When Ga2Se3 (Pnma) (on the lattice of Sb2Se3) is calculated with HSE06, the onset of strong absorption (10 per μm) is 2.639 eV, the reflectance at 589 nm is 25.39 %, the refractive index at 589 nm is 3.012 and the extinction coefficient at 589 nm is 0.228. Experimentally, unstrained Ga2Se3 (F-43m) has a refractive index of 2.7 (Wemple-DiDomenico fit to the index from reflectance below the gap).
When ilmenite-type ZnTiO3 (R-3, No. 148) is calculated with LDA (remark: doubtful: it includes the strain energy of another functional's geometry), the formation energy is -2.71 eV/atom. In experiments on it, the formation enthalpy is -309.1 kcal/mol (298 K).
We ran MACE-MPA-0 (machine-learned potential) on tin cadmium sulfide (Sn3CdS4) (Pm-3m, No. 221) (under biaxial strain of -0.8% in the (001) plane) and found that its volume is 23.8 Å³/atom.
When tin phosphide (SnP2) (Pa-3, No. 205) is calculated with r2SCAN, the bulk modulus is 77 GPa.
We ran WC on lanthanum scandium indium nitride (La2ScInN) (P4/mmm, No. 123) and found that its density of states within about 0.2 eV of the Fermi level is 0.737 states/eV per atom.
When platinum boride (PtB) (Cmcm, No. 63) is calculated with HSE06, the calculated band gap is 0.00 eV.
When ordered PbS0.25Se0.75 (R-3m, No. 166) (constrained to the Ba4SSe3 lattice) is calculated with r2SCAN, the calculated band gap is 1.15 eV.
We ran HSE06 on zirconium niobium gallium carbide (ZrNbGaC) (P-3m1, No. 164) (P3m1-ordered, unlike-pair fraction 0%) and found that its density of states within about 0.4 eV of the Fermi level is 0.291 states/eV per atom.
When SnTeS4 (P2/m, No. 10) ([100]–[010] shear strain: +4.5%) is calculated with rev-vdW-DF2 (remark: doubtful), the hole mass (harmonic mean over directions) is 0.526 m_e.
We ran r2SCAN on Al2B4As3PSb2 (Cm, No. 8) (uniaxial strain ε = -1.5% along [010]) and found that its hole mass (harmonic mean over directions) is 0.259 m_e, its energy relative to the unstrained cell is 2.417 meV/atom and its uniaxial stress, positive in tension is -2.921 GPa.
When the Ti-Ru compound Ti3Ru (Fm-3m, No. 225) is calculated with RPA@PBEsol (remark: doubtful: it includes the strain energy of another functional's geometry), the formation energy is -0.25 eV/atom.
When Pb3ZnSTe3 (R3m, No. 160) is calculated with HSE06, the bulk modulus is 27 GPa.
We ran r2SCAN+rVV10 on AgCrP2S6 (P2/c) (-2.4% uniaxial strain along [001]) (remark: not the ground state) and found that its longest distance from Cr to its first shell of neighbours is 2.437 Å and its mean transverse strain is 0.566 %.
When the Nb-Mo-Co compound Nb6MoCo5 (Immm, No. 71) is calculated with MACE-MPA-0 (machine-learned potential), the volume is 15.0 Å³/atom.
We ran r2SCAN on the Ir-Hg compound Ir7Hg (Fm-3m, No. 225) and found that its density is 21.48 g/cm³, its mean distance to the nearest neighbour is 2.765 Å, its lattice constant a is 7.820 Å and its mean distance from the Hg site to its 12 nearest neighbours is 2.765 Å.
We ran PBEsol on Sr2TeSe2 (I4/mmm, No. 139) (2 GPa) and found that its hole mass (harmonic mean over directions) is 0.470 m_e.
When GeF4 (C2/c, No. 15) is calculated with HSE06+D3 (remark: doubtful: two programs disagree under rev-vdW-DF2), the lattice constant a is 9.197 Å, the lattice constant b is 4.476 Å and the lattice constant c is 8.549 Å.
When the W-Zn-Al compound WZnAl2 (Pmm2, No. 25) is calculated with MS-PBEl, the density of states within about 0.2 eV of the Fermi level is 0.419 states/eV per atom, the mean Fermi velocity is 4.718 10⁵ m/s and the energy relative to the I4/mmm structure is 92.13 meV/atom.
When Bi2Se2S (R3m, No. 160) is calculated with LDA (remark: doubtful: the gap is so narrow that the bands may be inverted), the mean electron effective mass is 0.20 m_e.
When CaIn2Se4 (P-42m) is calculated with PBEsol, the shear modulus (Hill average) is 5.39 GPa, the Young's modulus (Hill average) is 15.12 GPa, the elastic constant C11 is 36.01 GPa, the elastic constant C12 is 33.07 GPa and the elastic constant C13 is 17.92 GPa.
When YZnSn (P63/mmc) (+0.5% biaxial strain in the (0001) plane) is calculated with PBEsol, the volume is 21.8 Å³/atom.
When cesium indium hydride (Cs2InH5) (P4/mmm, No. 123) is calculated with r2SCAN, the elastic Debye temperature is 212.0 K.
We ran PBEsol on cadmium lead telluride (Cd3PbTe4) (Pm-3m, No. 221) and found that its volume is 28.3 Å³/atom.
When the Y-Ru-Ga compound Y4Ru4Ga (C2/m, No. 12) (constrained to the Y4Co4Ga lattice) is calculated with PBEsol, the density of states within about 0.2 eV of the Fermi level is 0.956 states/eV per atom, the shear modulus (Hill average) is 41.52 GPa, the Young's modulus (Hill average) is 113.7 GPa, the Poisson's ratio (Hill average) is 0.369, the longitudinal speed of sound in a polycrystal is 4.886 km/s and the transverse speed of sound in a polycrystal is 2.228 km/s.
We ran SevenNet-0 (machine-learned potential) on the Ta-Ru-Ni-Pt compound Ta2Ru4NiPt (P4/mmm, No. 123) and found that its elastic constant C44 is 30.70 GPa, its Poisson's ratio (Hill average) is 0.425, its longitudinal speed of sound in a polycrystal is 4.729 km/s, its transverse speed of sound in a polycrystal is 1.704 km/s and its elastic Debye temperature is 235.2 K.
When Na3SF (Pm-3m, No. 221) is calculated with LDA, the formation energy is -1.97 eV/atom.
We ran WC on the Ag-Au-Sn compound AgAuSn (F-43m, No. 216) and found that its density of states within about 0.2 eV of the Fermi level is 0.371 states/eV per atom and its mean Fermi velocity is 11.07 10⁵ m/s.
When Ga7AsSb6 (I-4m2, No. 119) is calculated with HISS+SOC, the calculated band gap is 0.78 eV.
When calcium lanthanum iron germanide (CaLaFe4Ge4) (P4/mmm, No. 123) is calculated with MACE-MPA-0 (machine-learned potential) (remark: doubtful: it relaxed to a cell whose proportions differ from the given one's by over 8%), the lowest optical phonon at the zone centre (negative if imaginary) is 39.45 cm⁻¹.
When strontium chromium fluoride (SrCrF6) (R-3m, No. 166) is calculated with LDA (remark: doubtful: it includes the strain energy of another functional's geometry), the formation energy is -3.23 eV/atom.
We ran MACE-MPA-0 (machine-learned potential) on cesium magnesium hydride (Cs2MgH4) (I4/mmm, No. 139) and found that its elastic constant C44 is 6.53 GPa, its Poisson's ratio (Hill average) is 0.273, its longitudinal speed of sound in a polycrystal is 3.157 km/s, its transverse speed of sound in a polycrystal is 1.764 km/s and its elastic Debye temperature is 217.4 K.
We ran Stillinger-Weber (force field) on HgZnSSe (P63mc) and found that its elastic constant C44 is 25.63 GPa, its Poisson's ratio (Hill average) is 0.323, its longitudinal speed of sound in a polycrystal is 4.077 km/s, its transverse speed of sound in a polycrystal is 2.083 km/s and its elastic Debye temperature is 240.8 K.